Relaxed structures from a DFT study of interstitial Au in PbSe (Fm-3m)

They can include metastable forms and reference structures, such as a clean host or a free molecule. Learned potentials proposed many of the starting structures, and made any amorphous part.

A periodic cell (AuPb27Se27, net moment 1 μB), relaxed in HSE06 with forces of up to 0.21 eV/Å left:
55
Lattice="9.2109 0 -9.2109 0 9.2109 -9.2109 9.2109 9.2109 0" pbc="T T T"
Pb 15.782 15.377 -18.014
Se 9.225 9.224 -15.372
Se 12.293 12.271 -15.375
Pb 12.258 15.35 -15.308
Se 15.341 15.356 -15.254
Pb 9.124 9.26 -12.354
Pb 12.236 12.244 -12.351
Se 9.086 6.147 -12.295
Se 12.259 9.204 -12.332
Se 6.131 9.251 -12.281
Se 15.343 12.242 -12.283
Se 9.214 12.271 -12.299
Pb 9.28 15.348 -12.341
Pb 15.306 15.348 -12.277
Se 12.321 15.354 -12.268
Se 6.092 6.132 -9.27
Pb 6.106 9.246 -9.265
Pb 12.246 9.185 -9.291
Pb 9.205 12.225 -9.276
Pb 15.321 12.249 -9.261
Se 9.334 15.349 -9.253
Pb 12.305 15.345 -9.284
Se 9.224 3.055 -9.235
Pb 9.109 6.135 -9.245
Se 3.091 9.243 -9.245
Se 9.231 9.224 -9.232
Se 15.399 9.201 -9.187
Se 12.299 12.237 -9.246
Se 6.179 12.277 -9.195
Se 12.074 6.128 -9.044
Se 3.092 6.146 -6.293
Pb 6.149 6.136 -6.251
Pb 9.177 3.074 -6.203
Se 9.218 6.144 -6.175
Pb 9.169 9.202 -6.213
Se 12.295 9.228 -6.163
Pb 3.025 9.264 -6.249
Pb 15.308 9.263 -6.17
Pb 6.107 12.229 -6.166
Pb 12.241 12.226 -6.236
Se 9.221 12.276 -6.169
Pb 9.199 15.349 -6.179
Se 6.146 3.06 -6.148
Se 6.149 9.224 -6.141
Pb 2.628 6.159 -3.538
Se 6.33 6.135 -3.291
Se 3.043 3.074 -3.124
Pb 6.091 3.082 -3.118
Pb 6.084 9.188 -3.123
Se 9.217 9.229 -3.088
Pb 12.227 9.252 -3.149
Pb 9.14 12.232 -3.141
Au 4.594 6.098 -1.563
Pb 3.045 3.078 -0.074
Pb 9.2 9.26 -0.073

A periodic cell (AuPb27Se27, charge -1), relaxed in HSE06:
55
Lattice="9.2109 0 -9.2109 0 9.2109 -9.2109 9.2109 9.2109 0" pbc="T T T"
Pb 12.28 12.274 -18.409
Se 15.531 15.385 -15.549
Se 12.208 12.106 -15.423
Pb 9.222 12.274 -15.356
Pb 15.369 18.371 -15.378
Se 9.221 9.242 -15.344
Au 13.845 13.983 -13.787
Se 9.244 6.149 -12.288
Se 6.128 9.194 -12.292
Pb 9.218 9.224 -12.288
Se 12.269 9.189 -12.272
Se 9.176 12.275 -12.278
Pb 18.409 12.273 -12.267
Pb 12.255 18.372 -12.265
Se 15.421 12.092 -12.216
Pb 12.153 12.201 -12.159
Pb 6.365 6.282 -12.06
Se 12.079 15.386 -12.108
Pb 9.209 0.023 -9.213
Se 9.213 3.116 -9.211
Pb 3.05 6.172 -9.199
Se 6.135 6.15 -9.179
Pb 9.218 6.168 -9.205
Se 12.285 6.155 -9.24
Se 3.08 9.244 -9.201
Pb 6.136 9.223 -9.205
Pb 12.284 9.217 -9.223
Se 15.353 9.24 -9.223
Se 9.216 9.267 -9.208
Se 6.145 12.275 -9.246
Pb 9.215 12.309 -9.207
Se 12.279 12.277 -9.186
Pb 15.367 12.271 -9.228
Se 9.212 15.403 -9.211
Pb 12.085 6.242 -6.337
Pb 6.263 12.202 -6.27
Pb 0.016 6.173 -6.162
Se 6.151 9.189 -6.153
Se 6.126 3.017 -6.135
Pb 3.114 3.081 -6.097
Se 3.113 6.07 -6.1
Pb 6.115 6.101 -6.112
Se 9.182 6.153 -6.138
Pb 3.072 9.177 -6.139
Pb 9.2 9.219 -6.138
Se 12.293 9.181 -6.132
Se 9.236 12.277 -6.142
Se 3.076 3.017 -3.087
Pb 6.1 3.085 -3.112
Pb 3.099 6.102 -3.096
Se 6.086 6.07 -3.123
Pb 6.13 9.177 -3.081
Se 9.199 9.239 -3.069
Pb 9.186 6.175 -3.047
Pb 6.165 6.173 -0.021

A periodic cell (AuPb27Se27, charge +1), relaxed in DD-RSH-CAM:
55
Lattice="9.2109 0 -9.2109 0 9.2109 -9.2109 9.2109 9.2109 0" pbc="T T T"
Pb 9.215 6.193 -15.351
Se 9.22 9.207 -15.373
Se 12.291 12.267 -15.377
Se 15.365 15.329 -15.376
Pb 15.356 18.344 -15.418
Pb 15.346 12.265 -15.281
Se 9.402 12.276 -12.491
Se 9.214 6.161 -12.293
Pb 12.251 6.187 -12.313
Se 6.122 9.214 -12.335
Pb 9.201 9.21 -12.308
Se 12.292 9.206 -12.305
Pb 12.384 12.268 -12.323
Se 15.403 12.27 -12.264
Pb 18.399 12.272 -12.281
Se 12.29 15.333 -12.303
Pb 15.348 15.379 -12.314
Pb 12.248 18.349 -12.315
Au 7.688 12.266 -10.77
Se 9.183 3.054 -9.279
Pb 6.161 9.202 -9.255
Pb 15.396 12.266 -9.265
Pb 6.16 15.325 -9.254
Pb 12.199 3.062 -9.222
Se 6.166 6.144 -9.243
Se 12.296 6.119 -9.234
Pb 3.112 6.193 -9.244
Pb 9.225 6.184 -9.24
Pb 12.32 9.14 -9.245
Se 3.086 9.205 -9.237
Se 9.253 9.217 -9.204
Se 15.374 9.164 -9.245
Se 12.421 12.267 -9.245
Se 9.256 15.32 -9.204
Pb 9.222 18.369 -9.245
Se 5.97 12.257 -9.053
Pb 9.641 12.284 -8.822
Se 6.156 3.056 -6.287
Pb 9.242 3.062 -6.266
Se 3.083 6.109 -6.164
Se 9.223 6.123 -6.163
Pb 12.286 6.142 -6.171
Pb 6.146 6.186 -6.202
Pb 3.074 9.189 -6.176
Se 6.151 9.202 -6.164
Se 12.293 9.215 -6.165
Pb 12.292 12.27 -6.168
Pb 9.215 9.142 -6.146
Se 9.211 12.27 -6.042
Pb 5.732 3.045 -3.507
Se 2.953 3.06 -3.09
Se 6.125 6.106 -3.122
Pb 9.199 6.122 -3.094
Pb 6.136 9.145 -3.107
Se 9.211 9.18 -3.084

A periodic cell (AuPb27Se27, net moment 1 μB), relaxed in DD-RSH-CAM with forces of up to 0.24 eV/Å left:
55
Lattice="9.2109 0 -9.2109 0 9.2109 -9.2109 9.2109 9.2109 0" pbc="T T T"
Pb 15.787 15.377 -18.01
Se 9.224 9.223 -15.373
Se 12.292 12.273 -15.375
Pb 12.256 15.35 -15.306
Se 15.341 15.356 -15.245
Pb 9.125 9.258 -12.353
Pb 12.237 12.246 -12.35
Se 9.078 6.147 -12.296
Se 6.128 9.249 -12.281
Se 12.258 9.201 -12.332
Se 15.341 12.243 -12.283
Se 9.214 12.272 -12.3
Pb 9.282 15.348 -12.343
Pb 15.303 15.348 -12.273
Se 12.321 15.355 -12.268
Se 6.091 6.132 -9.271
Pb 6.107 9.245 -9.264
Pb 12.245 9.183 -9.287
Pb 9.207 12.228 -9.276
Pb 15.322 12.25 -9.26
Se 9.342 15.349 -9.252
Pb 12.309 15.345 -9.288
Se 9.223 3.056 -9.236
Pb 9.107 6.135 -9.243
Se 3.091 9.241 -9.247
Se 9.229 9.222 -9.233
Se 15.397 9.199 -9.188
Se 12.299 12.238 -9.248
Se 6.178 12.282 -9.196
Se 12.064 6.129 -9.033
Se 3.091 6.146 -6.302
Pb 6.151 6.136 -6.253
Pb 9.178 3.074 -6.202
Se 9.217 6.144 -6.175
Pb 9.17 9.202 -6.212
Se 12.294 9.226 -6.164
Pb 3.027 9.261 -6.249
Pb 15.309 9.26 -6.168
Pb 6.107 12.232 -6.164
Pb 12.243 12.229 -6.236
Se 9.22 12.277 -6.17
Pb 9.199 15.349 -6.179
Se 6.145 3.061 -6.15
Se 6.148 9.223 -6.142
Pb 2.623 6.158 -3.544
Se 6.341 6.136 -3.301
Se 3.043 3.078 -3.124
Pb 6.096 3.083 -3.12
Pb 6.088 9.186 -3.124
Se 9.216 9.228 -3.09
Pb 12.228 9.25 -3.148
Pb 9.14 12.235 -3.14
Au 4.593 6.095 -1.564
Pb 3.042 3.079 -0.07
Pb 9.202 9.257 -0.072

A periodic cell (AuPb27Se27, charge -1), relaxed in DD-RSH-CAM:
55
Lattice="9.2109 0 -9.2109 0 9.2109 -9.2109 9.2109 9.2109 0" pbc="T T T"
Pb 12.279 12.276 -18.408
Se 15.519 15.375 -15.538
Se 12.217 12.115 -15.414
Pb 9.223 12.276 -15.356
Pb 15.369 18.367 -15.378
Se 9.222 9.243 -15.343
Au 13.847 13.993 -13.786
Se 9.25 6.151 -12.289
Se 6.13 9.199 -12.29
Pb 9.217 9.223 -12.288
Se 12.27 9.187 -12.273
Se 9.173 12.275 -12.278
Pb 18.407 12.274 -12.266
Pb 12.256 18.367 -12.266
Se 15.413 12.101 -12.225
Pb 12.146 12.187 -12.153
Se 12.09 15.376 -12.119
Pb 6.375 6.29 -12.05
Pb 9.209 0.023 -9.213
Se 9.213 3.115 -9.211
Pb 3.052 6.171 -9.2
Se 6.135 6.152 -9.173
Pb 9.218 6.17 -9.206
Se 12.285 6.156 -9.244
Se 3.08 9.245 -9.201
Pb 6.136 9.223 -9.206
Pb 12.285 9.217 -9.223
Se 15.351 9.241 -9.224
Se 9.215 9.27 -9.208
Se 6.146 12.275 -9.249
Pb 9.215 12.314 -9.207
Se 12.28 12.277 -9.183
Pb 15.367 12.272 -9.23
Se 9.212 15.402 -9.211
Pb 12.075 6.25 -6.348
Pb 6.27 12.188 -6.277
Pb 0.015 6.173 -6.16
Se 6.149 9.187 -6.152
Se 6.131 3.013 -6.14
Pb 3.112 3.076 -6.098
Se 3.108 6.072 -6.105
Pb 6.118 6.101 -6.115
Se 9.178 6.154 -6.138
Pb 3.071 9.177 -6.139
Pb 9.2 9.219 -6.138
Se 12.291 9.186 -6.134
Se 9.24 12.277 -6.141
Se 3.071 3.014 -3.082
Pb 6.101 3.08 -3.111
Pb 3.096 6.101 -3.093
Se 6.091 6.072 -3.118
Pb 6.13 9.177 -3.081
Se 9.198 9.241 -3.07
Pb 9.187 6.174 -3.049
Pb 6.163 6.173 -0.021
